Computed values

r2SCAN+rVV10 predicts that RaAuBi (P6̄m2) has an E_form of -0.82 eV per atom. r2SCAN predicts that sodium hexafluorotitanate (P3̄1m) has an E_form of -3.45 eV per atom. r2SCAN predicts that Rb₂Sn₂O₃ (Pmma) has an E_form of -1.57 eV per atom. r2SCAN gives aluminum tetraoxycarbide (Cmc2₁) an E_form of -2.47 eV per atom. Measurements on it find a formation enthalpy of -2303 kJ/mol (powder, 298.15 K, vapour pressure measurements). r2SCAN+rVV10 gives B19 TiPt an E_form of -0.99 eV per atom. r2SCAN gives SrLaAl₆ (P6̄m2) an E_form of -0.33 eV per atom. r2SCAN predicts that NaBi3O4Br2 (Amm2) has an E_form of -1.43 eV per atom. r2SCAN+rVV10 gives MgBe₂MoO₆ (R3̄) an E_form of -2.54 eV per atom. r2SCAN gives LaFeSi (P4/nmm) an E_form of -0.48 eV per atom. PBE predicts that SrCu2Ga (R-3m) has an E_form of -0.26 eV per atom. r2SCAN predicts that ScCu₂TlP₂ (P3̄m1) has an E_form of -0.61 eV per atom. HSE06+D3 gives NbTe₂I₂ (P1̄) an E_form of -0.45 eV per atom.